With MACE-MPA-0 (machine-learned potential), we obtain for ordered Ta0.5Nb0.5Ga3 (space group Cmme) an atomic volume of 15.7 A^3/atom.
With PET-MAD-S 1.6 (machine-learned potential), we obtain for zirconium digermanide (space group Cmcm) an atomic volume of 18.3 A^3/atom. Experiment gives ZrGe2 (Cmcm) a volume of 17.78 Å³/atom (diffraction).